Simulation summary

[DFT (PBE)] HfTi2VO8 (Cm, monoclinic): formation energy = -2.99 eV/atom
[DFT-LDA] ordered Zr0.5Ti0.5Se2 (P2/m, monoclinic): formation energy = -1.27 eV/atom
[DFT (PBEsol)] In2Ga4N3As3 (Cm, monoclinic): formation energy = -0.04 eV/atom
[PET-OMat-S (machine-learned potential)] antifluorite K2Se (Fm-3m): formation energy = -1.11 eV/atom [experiment: formation enthalpy = -1.287 eV/atom]
[DFT-LDA] ordered Hf0.4Zr0.2Ti0.4N (Imm2, orthorhombic): formation energy = -2.39 eV/atom
[r2SCAN meta-GGA] Si4GeC3 (P3m1) (remark: doubtful: it includes the strain energy of another functional's geometry): formation energy = 0.03 eV/atom
[PBE+D3(BJ)] Ga2AlNAs2 (Imm2, orthorhombic) (remark: doubtful: it includes the strain energy of another functional's geometry): formation energy = -0.30 eV/atom
[WC] Ge3Sn (C2/m) (remark: doubtful: it includes the strain energy of another functional's geometry): formation energy = 0.07 eV/atom
[vdW-DF2] HfSeTe (P3m1, trigonal), nanosheet, 1L (remark: doubtful: it includes the strain energy of another functional's geometry): formation energy = -0.95 eV/atom
[r2SCAN+rVV10] ordered GaAs0.5Sb0.5 (P3m1, trigonal) (remark: doubtful: it includes the strain energy of another functional's geometry): formation energy = -0.26 eV/atom
[DFT (PBE)] ordered Sc0.4In0.2Al0.2Ga0.2N (Cm, monoclinic): formation energy = -0.84 eV/atom
[SevenNet-l3i5 (machine-learned potential)] ordered TaAs0.5P0.5 (Imm2, orthorhombic): formation energy = -0.73 eV/atom
[r2SCAN meta-GGA] MoAlSi (P3212, trigonal): formation energy = -0.41 eV/atom
[r2SCAN meta-GGA] fluorite-type SrCl2: formation energy = -2.86 eV/atom [experiment: formation enthalpy = -828.9 kJ/mol (cubic, 298 K)]
[DFT (PBEsol)] lanarkite-type Pb2MoO5 (remark: doubtful: it includes the strain energy of another functional's geometry): formation energy = -1.65 eV/atom [experiment: formation enthalpy = -1274 kJ/mol, or -1.651 eV/atom (298.15 K, solution calorimetry)]
[DFT-LDA] Rb2PtI6 (Fm-3m): formation energy = -1.14 eV/atom
[r2SCAN+D3(BJ)-ATM] Sc3In3Ga2BAl3N12 (P3): formation energy = -0.98 eV/atom
[PET-MAD-S 1.6 (machine-learned potential)] HfZr2SnSe8 (C2/m, monoclinic) (remark: doubtful: it includes the strain energy of another functional's geometry): formation energy = -1.24 eV/atom
[r2SCAN meta-GGA] ZnAl2Se4 (I-4, tetragonal): formation energy = -0.99 eV/atom
[MACE-MPA-0 (machine-learned potential)] LiAg3 (I4/mmm, tetragonal): formation energy = -0.15 eV/atom
[SevenNet-0 (machine-learned potential)] NbMo (Cmmm, orthorhombic): formation energy = -0.15 eV/atom
[revPBE+D3(BJ)] Li4Ag4S3O (Imm2, orthorhombic) (remark: doubtful: it includes the strain energy of another functional's geometry): formation energy = -0.70 eV/atom
[LAK] Ge6SnC (Cm, monoclinic) (remark: doubtful: it includes the strain energy of another functional's geometry): formation energy = 0.38 eV/atom
[DFT (PBEsol)] ordered Al0.5In0.5P0.75As0.25 (Amm2, orthorhombic): formation energy = -0.36 eV/atom